Calculations on the (010) surface plane of Hg2MgSSe2 [Cmc2_1] (7.3 Å film) with DFT-HSE06 yield a nearest-neighbor distance averaged over all atoms of 2.493 angstrom, a separation of the film's two opposite outermost atomic planes of 5.492 angstrom and a smallest interatomic separation of 2.365 angstrom.
Calculations on Sn2HfS2Te3Se [P1] with HSE06+D3(BJ) (remark: doubtful: it relaxed to a cell whose proportions differ from the given one's by over 8%) yield a formation enthalpy of -0.6 eV atom⁻¹.
Calculations on V4Nb2MoWTe16 [Amm2] with rVV10 yield a magnetization M of 0.2 μB per atom.
Calculations on Sn substituting for Al in Ga3AlBAs5 [Imm2] (1 in 5) with DFT-r2SCAN yield a substitution energy of 1.9 eV.
With DFT (LDA), we obtain for the (100) surface plane of Fe2Y3B2N3 [I4/mmm] (5.1 Å film) a magnetization M of 0.3 μB per atom.
With DFT-HSE06, we obtain for the (010) surface plane of InTi4 [Immm] (7.8 Å film) a work function φ of 3.6 eV.
Calculations on a neutral Cr-on-W antisite (14-fold site) in W8Cr [I4/mmm] (27-atom cell, W-rich) with DFT-PBEsol yield an energy of formation of 0.0 eV.
Calculations on the neutral point defect Rb_i in AlRbCs2Cl6 [Fm-3m] (30-atom cell) with DFT (LDA) yield a net μ_spin per cell of 0.981 μB and a maximum local spin moment of 0.687 μB.
With DFT-PBEsol, we obtain for RhCsSe2 [R3m] a shear modulus (VRH average) of 29.85 GPa, a modulus of elasticity (Hill average) of 76.44 GPa, an elastic stiffness c11 of 108.6 GPa, an elastic stiffness c12 of 42.81 GPa and an elastic stiffness c13 of 34.87 GPa.
Calculations on the (001) surface plane of VTaB3 [Cmcm] (9.1 Å film) with optB88-vdW yield a computed VBM–CBM gap of 0.0 eV.
Calculations on an ultrathin sheet of monoclinic 1T'-WTe2 (3 layers) with rev-vdW-DF2 yield a work function φ of 4.7 eV. Experiment gives WTe2 (Pmn21) a work function of 4.9 eV ((001) face, laser ARPES).
With PBEsol+DMFT, we obtain for V substituting for Ta in TaWSSe3 [P-6m2] (1 in 6) a largest paramagnetic-state d-shell local moment at long times of 1.339 μB and a maximum equal-time d-shell moment of 2.137 μB.